Computed values

Compound; Space group; Functional; Cell volume per atom [Å3/atom]; experiment
CuAl2O4 spinel; -; revTPSS; 9.5; volume 9.33 Å³/atom (diffraction)
tetragonal Ca12Al14O33; I-4; r2SCAN+D4; 14.4; -